{"formula": "monoclinic Zn2(CO3)S", "sg": "P2", "xc": "r2SCAN+rVV10", "volume [Å³ per atom]": 12.3}
{"formula": "rhombohedral K3SbSe4", "sg": "R3c", "xc": "r2SCAN+rVV10", "volume [Å³ per atom]": 31.4, "expt.": "volume = 31.74 Å³/atom (diffraction)"}